DFT results

At the PET-OMat-S (machine-learned potential) level, ZrHf2SiO8 in Pm shows an average volume per atom of 11.6 Å^3/atom.
According to SevenNet-0 (machine-learned potential), cobalt aluminide (CoAl) in Cm, #8 (ε_biax = +2% in the (010) plane) has an average volume per atom of 12.4 Å^3/atom.
At the r2SCAN+SOC level, AuCu3-type LaPb₃ (ε_biax = +1% in the (001) plane) shows an average volume per atom of 30.4 Å^3/atom. When unstrained LaPb3 (Pm-3m) is measured, the volume is 29.52 Å³/atom (diffraction).
At the MACE-MPA-0 (machine-learned potential) level, Ge₇Se₆Te in C2/m, #12 shows an average volume per atom of 23.3 Å^3/atom.
According to PBEsol, IrCuAl2 in P63mc (+1.2% uniaxial strain along [1-100]) has an average volume per atom of 14.5 Å^3/atom.
At the PBEsol level, copper aluminum ditelluride (CuAlTe₂) in P3m1, #156 (ε_biax = -1% in the (0001) plane) shows an average volume per atom of 26.7 Å^3/atom.
At the PET-MAD-S 1.6+D3(BJ) (machine-learned potential) level, Cd3Hg3SeTe5 in Cm shows an average volume per atom of 33.7 Å^3/atom.
At the PBEsol level, FeCo₂Ni₃ in C2/m, #12 shows an average volume per atom of 10.5 Å^3/atom.
At the PBE level, SrPbSc4O8 in Amm2 shows an average volume per atom of 13.1 Å^3/atom.
According to PET-OMAD-S (machine-learned potential), Bi2O2Se in I4/mmm has an average volume per atom of 18.2 Å^3/atom. In the lab, it shows a volume of 18.49 Å³/atom (diffraction).
At the PET-OMat-S (machine-learned potential) level, magnesium plumbide (Mg₂Pb) in Fm3̄m, #225 (ε_biax = -1.5% in the (001) plane) shows an average volume per atom of 26.9 Å^3/atom. Experimentally, unstrained Mg2Pb (Fm-3m) has a volume of 26.62 Å³/atom (diffraction).
According to PBE, SnSiGe₂ in R3m, #160 has an average volume per atom of 25.8 Å^3/atom.
According to MACE-MPA-0 (machine-learned potential), Sr2HfZrO6 in P4/mmm has an average volume per atom of 14.5 Å^3/atom.
According to MACE-MPA-0 (machine-learned potential), NiY₂O₄ in I4/mmm, #139 has an average volume per atom of 12.1 Å^3/atom.
At the PBEsol level, FeCo₂NiAl₈ in P4/mmm, #123 (P = 4 GPa) shows an average volume per atom of 14.4 Å^3/atom.
According to r2SCAN+D3(BJ), BiTeF in P6₃mc, #186 has an average volume per atom of 27.0 Å^3/atom.